Simulation summary

1. 4H-SiC (space group P6$_3$mc), uniaxially strained by +1% along [0001]: GW (G0W0@PBE) calculated VBM–CBM gap 2.99 eV; vs measured: unstrained SiC (4H polytype, P63mc): band gap 3.26 eV
2. MgZn5O6 (space group Cm), -0.75% biaxial strain in the (001) plane: PBE hole effective mass m$_h$* harmonically averaged over directions 0.590 mₑ, total energy per atom referenced to zero strain 0.792 meV/atom, mean in-plane stress (negative in compression) -1.261 GPa
3. Ru$_2$GeSi (space group P2$_1$), lattice parameters set to Ni$_2$GeSi values: PBE mean NN distance 2.361 Å, average first-shell bond length around the Ru site 2.642 Å
4. SiGe$_2$Sb$_4$ (space group P2$_1$/m): r2SCAN E$_{form}$ 0.35 eV per atom
5. SiCO$_4$ (space group C2): LDA E$_{form}$ -2.07 eV per atom
6. defect chalcopyrite ZnIn$_2$Se$_4$, +2% isotropic strain within the (001) plane: mBJ calculated E$_g$^dir 1.910 eV; vs measured: unstrained ZnIn2Se4 (thiogallate, I-4): smallest direct gap 1.82 eV (300 K, optical)
7. SbSeBr (space group Pnma): HSE06@PBE calculated E$_g$^dir 1.975 eV
8. BaSnHf$_2$O$_6$ (space group P4/mmm): mBJ CBM effective mass 0.78 mₑ
9. TiMoRe$_2$ (space group Fm$\bar{3}$m): PBE D$_{calc}$ 14.05 g/cm^3, mean NN distance 2.706 Å, lattice constant a 6.249 Å, average Re-site bond length (8 nearest neighbors) 2.706 Å
10. CdZn3S2Se2 (space group Cmm2), +2.4% biaxial strain in the (100) plane, other dimensions held: PBE CBM effective mass 0.10 mₑ
11. w-BN (space group P6$_3$mc), uniaxially strained by +1.2% along [1$\bar{1}$00]: PBE (remark: without LO-TO splitting) highest phonon wavenumber at q = 0 (without LO–TO splitting) 1104 1/cm; vs measured: unstrained BN (hexagonal, P63/mmc): highest zone-centre phonon 1370 cm⁻¹ (Lorentz oscillator parameters from literature infrared data)
12. Ga$_2$O$_3$ (space group R$\bar{3}$), +2.4% axial strain along [0001] at fixed cross-section: PBEsol total energy per atom referenced to zero strain 4.448 meV/atom, applied uniaxial stress (σ > 0 for tension) 5.793 GPa
13. NiAl$_2$ (space group I4/mmm): r2SCAN mean atomic volume 13.1 A^3/atom
14. Cd2ZnSSe2 (space group Cm), -1% biaxial strain in the (100) plane: PBEsol mean atomic volume 24.8 A^3/atom
15. TiWCP (space group P-6m2), -0.5% uniaxial strain along [0001]: PBE mean transverse normal strain 0.191 %
16. OsAl$_2$ (space group I4/mmm), (001)-plane biaxial strain: +1.6%, cell clamped out of plane: PET-OMAD-S (machine-learned potential) lowest zone-centre optic mode frequency (negative when imaginary) 231.8 1/cm
17. Ba$_3$PbTa$_2$O$_9$ (space group P$\bar{3}$m1): MACE-MPA-0 (machine-learned potential) elastic stiffness c44 42.43 GPa
18. ZrMoS$_4$ (space group P2/m), under 4 GPa pressure: GFN1-xTB (tight binding) (remark: doubtful: it relaxed to a cell whose proportions differ from the given one's by over 8%) calculated VBM–CBM gap 0.00 eV
19. TaSi$_4$C$_5$ (space group P3m1), +1.5% isotropic strain within the (0001) plane: PBEsol DOS within ~0.2 eV of E$_F$ 0.249 states/eV per atom, total energy per atom referenced to zero strain 7.648 meV/atom, mean in-plane stress (negative in compression) 7.339 GPa
20. Co7GeSi (space group P3m1), at 9 GPa: SCAN magnetization M 1.14 μB per atom
21. Pd3Co3GeSi2 (space group P-6): PBEsol E$_{form}$ -0.48 eV per atom
22. CeC (space group Fm$\bar{3}$m): LDA calculated VBM–CBM gap 0.00 eV
23. TiSi2O6 (space group C222), +2% biaxial strain in the (001) plane: LDA calculated E$_g$^dir 4.255 eV
24. CuPt-ordered In$_2$PAs (space group R3m), uniaxially strained by -1% along [0001]: PBE+D3(BJ) total energy per atom referenced to zero strain 0.789 meV/atom, applied uniaxial stress (σ > 0 for tension) -0.911 GPa
25. CrTiCN (space group Cm): CHGNet 0.3.0 (machine-learned potential) mean atomic volume 9.2 A^3/atom
26. PbCaHf$_2$O$_6$ (space group P4/mmm): r2SCAN (remark: doubtful) mean atomic volume 13.8 A^3/atom
27. B2 MgAg, +0.75% isotropic strain within the (111) plane: PBEsol lattice constant a 3.297 Å, D$_{calc}$ 6.127 g/cm^3, mean NN distance 2.836 Å, shortest bond length from Mg to its first coordination sphere 2.836 Å, maximum first-shell Mg–neighbour separation r$_{max}$ 2.861 Å, ε$_{zz}$ (z normal to the (111) plane) -0.264 %; vs measured: unstrained MgAg (CsCl type (B2), Pm-3m): a = 3.287 Å; unstrained MgAg (beta', Pm-3m): density 6.05 g/cm³ (single crystal, 250 K)
28. Ba3MnO4F (space group C2/c): PBE+U calculated k-mesh bandgap (can be wider than the actual bandgap, values under 0.1 eV given as 0) 1.46 eV
29. In$_6$As$_5$N (space group P31m), +2.4% isotropic strain within the (0001) plane: PET-OMat-S+D3(BJ) (machine-learned potential) mean atomic volume 26.8 A^3/atom
30. In$_2$O$_3$ (space group Pnma): LDA E$_{form}$ -1.75 eV per atom; vs measured: In2O3 (Ia-3): formation enthalpy -925.8 kJ/mol (298 K, Kubaschewski thermochemical tables)
31. W$_2$Se$_3$Te (space group P$\bar{3}$m1), applied [1$\bar{1}$00]–[11$\bar{2}$0] shear of +3.6%: rVV10 mean NN distance 2.597 Å, shortest bond length from Se to its first coordination sphere 2.566 Å, maximum first-shell Se–neighbour separation r$_{max}$ 2.600 Å
32. NiCu$_2$Al (space group P2/m), +1.2% isotropic strain within the (010) plane: LDA calculated VBM–CBM gap 0.00 eV